* trigonal Nb2TaCN2 (P3m1, trigonal): PET-MAD-S 1.6 (machine-learned potential) elastic constant C44 157.8 GPa, νH 0.215, longitudinal wave velocity of the polycrystalline aggregate 7.090 km/s, transverse sound velocity vt of the polycrystalline aggregate 4.273 km/s, Debye temperature from elastic constants 630.4 K
* trigonal HfTaC2 (P-3m1, trigonal): SevenNet-0 (machine-learned potential) elastic constant C44 103.2 GPa, νH 0.280, longitudinal wave velocity of the polycrystalline aggregate 5.720 km/s, transverse sound velocity vt of the polycrystalline aggregate 3.161 km/s, Debye temperature from elastic constants 454.1 K
* YScGaN3 (P3m1): PET-OMat-S+D3(BJ) (machine-learned potential) elastic constant C44 74.44 GPa, νH 0.319, longitudinal wave velocity of the polycrystalline aggregate 6.982 km/s, transverse sound velocity vt of the polycrystalline aggregate 3.597 km/s, Debye temperature from elastic constants 528.5 K
* tetragonal tantalum phosphide (TaP) (I41md, tetragonal): PET-OMAD-S (machine-learned potential) elastic constant C44 107.5 GPa, Γ-point frequency of the computational cell's topmost phonon branch 404.8 1/cm, νH 0.271, longitudinal wave velocity of the polycrystalline aggregate 5.528 km/s, transverse sound velocity vt of the polycrystalline aggregate 3.099 km/s, Debye temperature from elastic constants 412.2 K
* tetragonal B3N2As (I-4m2, tetragonal): PET-OMAD-S (machine-learned potential) elastic constant C44 241.0 GPa, νH 0.170, theoretical Vickers hardness (Hv, empirical model) 31.66 GPa, longitudinal wave velocity of the polycrystalline aggregate 10.68 km/s, transverse sound velocity vt of the polycrystalline aggregate 6.734 km/s, Debye temperature from elastic constants 1098 K
* calcite-type zinc carbonate: PET-OMAD-S (machine-learned potential) elastic constant C44 43.00 GPa, νH 0.301, longitudinal wave velocity of the polycrystalline aggregate 6.765 km/s, transverse sound velocity vt of the polycrystalline aggregate 3.608 km/s, Debye temperature from elastic constants 569.9 K
* In3P2Sb (I-4m2): PBEsol elastic constant C44 33.95 GPa, νH 0.298, theoretical Vickers hardness (Hv, empirical model) 3.994 GPa, longitudinal wave velocity of the polycrystalline aggregate 4.214 km/s, transverse sound velocity vt of the polycrystalline aggregate 2.261 km/s, Debye temperature from elastic constants 246.8 K
* tetragonal Pd2LuSi2 (I4/mmm, tetragonal): PET-OMAD-S (machine-learned potential) elastic constant C44 54.76 GPa, νH 0.357, longitudinal wave velocity of the polycrystalline aggregate 4.586 km/s, transverse sound velocity vt of the polycrystalline aggregate 2.161 km/s, Debye temperature from elastic constants 285.6 K
* rhombohedral RbO3Cl (R3m, rhombohedral): MACE-MPA-0 (machine-learned potential) (remark: doubtful: it relaxed to a cell whose proportions differ from the given one's by over 8%) elastic constant C44 11.31 GPa, νH 0.272, longitudinal wave velocity of the polycrystalline aggregate 3.454 km/s, transverse sound velocity vt of the polycrystalline aggregate 1.933 km/s, Debye temperature from elastic constants 236.3 K
* wurtzite indium nitride, at 6 GPa: PBEsol elastic constant C44 45.71 GPa, νH 0.357, longitudinal wave velocity of the polycrystalline aggregate 5.662 km/s, transverse sound velocity vt of the polycrystalline aggregate 2.670 km/s, Debye temperature from elastic constants 363.6 K [experiment: InN (P63mc): C44 = 55 GPa (film, grazing-incidence inelastic x-ray scattering); InN (P63mc) at ambient pressure: Debye temperature = 660 K (calorimetric, fit over narrow temperature range, heat capacity Debye fit)]
* tetragonal hafnium silicon selenide (HfSiSe) (P4/nmm, tetragonal): PBEsol elastic constant C44 98.91 GPa, νH 0.220, longitudinal wave velocity of the polycrystalline aggregate 5.133 km/s, transverse sound velocity vt of the polycrystalline aggregate 3.075 km/s, Debye temperature from elastic constants 389.5 K
* trigonal Bi2Mg2Ca (P-3m1, trigonal): PET-OMAD-S (machine-learned potential) elastic constant C44 25.98 GPa, νH 0.225, longitudinal wave velocity of the polycrystalline aggregate 3.430 km/s, transverse sound velocity vt of the polycrystalline aggregate 2.044 km/s, Debye temperature from elastic constants 218.1 K